Pt2Mo-type MoNi₂, -1.5% biaxial strain in the (001) plane; HSE (remark: without LO-TO splitting); top zone-centre optical mode 278 cm⁻¹
Ruddlesden-Popper Ba₄Pb₃O₁₀; GGA-PBEsol; atomic volume 16.4 Å3/atom
RbICl₂ (rubidium dichloroiodide) (#194); r²SCAN; atomic volume 47.0 Å3/atom
Cr₂InGaO₆ (#6), on the lattice of Mo2InGaO6; GGA-PBEsol; density of states N(E) averaged over approximately E_F ± 0.2 eV 0.336 states/eV per atom; electron spin polarization in an energy window around E_F 74.73 %; maximum local spin moment 2.571 μ_B
CdHgSeTe (#6), +1.6% uniaxial strain along [001], other dimensions held; Stillinger-Weber (force field); lowest zone-centre optic mode frequency (negative when imaginary) 46.70 cm⁻¹
Heusler FeCo₂Ga; CHGNet 0.3.0 (machine-learned potential) (remark: without LO-TO splitting); top zone-centre optical mode 153 cm⁻¹
SrZnOS (strontium zinc oxysulfide) (#186); GGA-PBEsol; compression modulus 70 GPa
MgCd₂ZnSe₄ (#160); HSE; calculated direct gap E_g,dir 1.856 eV
ZrSe₂I₂ (#12), +2% biaxial strain in the (001) plane, other dimensions held; HSE06+D3(BJ); calculated direct gap E_g,dir 1.853 eV; elastic strain energy 5.928 meV/atom; mean biaxial stress (tension positive) 1.504 GPa
AlB2-type scandium diboride (#191); r²SCAN; compression modulus 196 GPa [experiment: bulk modulus 196 GPa (powder, high-pressure X-ray diffraction)]
RuPdNi₂ (#123); HSE; calculated band-gap energy 0.00 eV
Ca₄S₃Se (#123), at 1 GPa; HSE; atomic volume 23.5 Å3/atom
ScLiTe₂ (#160); TASK; calculated band-gap energy 1.49 eV
ZrTe₂ (zirconium ditelluride) (#12); GGA-PBEsol (remark: without LO-TO splitting); top zone-centre optical mode 223 cm⁻¹
LaPd4Au (Cmmm); GGA-PBEsol (remark: without LO-TO splitting); top zone-centre optical mode 262 cm⁻¹
Ga₃BP₃As (#38); MGGAC; CBM effective mass 0.36 mₑ